DFT results

| Crystal | Symmetry | System | Theory | Remark | Result | experiment |
|---|---|---|---|---|---|---|
| Ba4SrO5 | I4/m | - | SOGGA | - | calculated band gap 2.03 eV | - |
| AgGaSeTe | Cc | - | optB88-vdW | - | volume 28.3 Å³ per atom | - |
| Sc4PAsSb2 | P2/m | - | r2SCAN+SOC | - | formation energy -1.37 eV per atom | - |
| Sc2RhZn | Fm-3m | - | RPA@r2SCAN | - | formation energy -0.67 eV per atom | - |
| AuAlSSe | I2_12_12_1 | - | SG4 | - | volume 21.8 Å³ per atom | - |
| CdRh2Al | Fm-3m | - | HSE06 | - | bulk modulus 184 GPa | - |
| Hf5Mo | Cmmm | - | PET-MAD-S 1.6 (machine-learned potential) | - | lowest optical phonon at the zone centre (negative if imaginary) 67.17 cm⁻¹ | - |
| BaAg2O2 | I41/amd | - | DD-RSH-CAM | - | calculated band gap 3.74 eV | - |
| Hf3ZrC | Pm-3m | - | PET-OMAD-S (machine-learned potential) | - | volume 18.5 Å³ per atom | - |
| PtNiCu2Al4 | Pmmm | - | BEEF-vdW | - | volume 13.5 Å³ per atom | - |
| YNiP | P6_3/mmc | - | mBEEF | - | volume 16.8 Å³ per atom | - |
| KPt2As2 | I4/mmm | - | HSE06 | - | calculated band gap 0.00 eV | - |
| Cs3NaMoWO8 | P3m1 | -0.5% biaxial strain in the (0001) plane | r2SCAN | - | lattice constant a 6.318 Å; lattice constant c 8.256 Å; density 4.827 g/cm³; mean distance to the nearest neighbour 2.093 Å; shortest distance from Mo to its first shell of neighbours 1.755 Å; longest distance from Mo to its first shell of neighbours 1.778 Å | - |
| CoCuAl2 | P4/mmm | lattice fixed to that of TiCuAl2 | PBEsol | - | magnetic moment 0.10 μB per atom | - |
| BaLi3 | Pmmm | lattice fixed to that of BaMg3 | PBEsol | doubtful | density of states within about 0.2 eV of the Fermi level 0.803 states/eV per atom; mean Fermi velocity 3.686 10⁵ m/s | - |
| TiNb2Mo | Fm-3m | - | WC | - | density of states within about 0.2 eV of the Fermi level 1.479 states/eV per atom; mean Fermi velocity 4.514 10⁵ m/s | - |
| RuIr2 | P-3m1 | - | LDA | - | volume 13.5 Å³ per atom | - |
| Na2AlGaS4 | I-4 | - | PET-OMat-S (machine-learned potential) | without LO-TO splitting | highest zone-center phonon 428 cm⁻¹ | - |
| Zr3N2 | R-3m | at a pressure of 4.5 GPa | vdW-DF-cx | doubtful: the average over energy may be far from the value at the Fermi level itself, and can even change the other way | density of states within about 0.2 eV of the Fermi level 0.508 states/eV per atom | - |
| Y4FeRuNi2 | I4/mmm | -0.75% biaxial strain in the (110) plane | PET-OMat-S (machine-learned potential) | - | volume 19.0 Å³ per atom | - |
| CsAg2Cl3 | Immm | - | r2SCAN | - | electron effective mass 0.37 electron masses | - |
| Ag2Pd2Al3 | Imm2 | - | r2SCAN | doubtful: the cell and its end members may not have kept one structure | energy of mixing from Ag4Al3 and Pd4Al3 in the Immm structure -29.72 meV/atom | - |
| Sr2CdO3 | I4/mmm | at a pressure of 8 GPa | r2SCAN | - | lowest optical phonon at the zone centre (negative if imaginary) 91.97 cm⁻¹; mean electronic relative permittivity 4.208; long-wavelength refractive index (mean over directions) 2.051; birefringence (extraordinary less ordinary index) 0.004 | - |
| magnesium metasilicate ilmenite | - | uniaxially strained by +1.5% along [1-100] | PBEsol | - | lowest optical phonon at the zone centre (negative if imaginary) 276.3 cm⁻¹; mean electronic relative permittivity 3.216; long-wavelength refractive index (mean over directions) 1.793 | unstrained MgSiO3 (Pbca): electronic permittivity = 2.69 (along b, 60 K, polarised infrared reflectance); unstrained MgSiO3 (clinoenstatite, P21/c): refractive index = 1.66 (at 589 nm) |
| WMoO6 | R3m | - | r2SCAN | - | volume 14.1 Å³ per atom | - |
| Ti2WB6 | R-3m | - | HISS | - | density of states within about 0.2 eV of the Fermi level 0.195 states/eV per atom | - |
| Li2ZnSi | F-43m | - | PBEsol | without LO-TO splitting | highest zone-center phonon 407 cm⁻¹ | - |
| CoAl4 | R-3m | - | PBEsol | without LO-TO splitting | highest zone-center phonon 355 cm⁻¹ | - |
| FeCo3S4 | I-42m | - | PBEsol+DMFT | - | largest lasting moment of a d shell in the paramagnet 0.561 μB; largest instantaneous moment of a d shell 2.007 μB; mass enhancement of the quasiparticles 1.522 | - |
| HfZr2Se3Te3 | P3m1 | - | rVV10 | without LO-TO splitting | highest zone-center phonon 229 cm⁻¹ | - |
| Sc6O | P-31m | -3% uniaxial strain along [0001] | SevenNet-l3i5 (machine-learned potential) | - | energy relative to the unstrained cell 6.625 meV/atom; uniaxial stress, positive in tension -3.474 GPa | - |
| silver phosphide | Pmmn | - | r2SCAN-L | - | volume 17.4 Å³ per atom | - |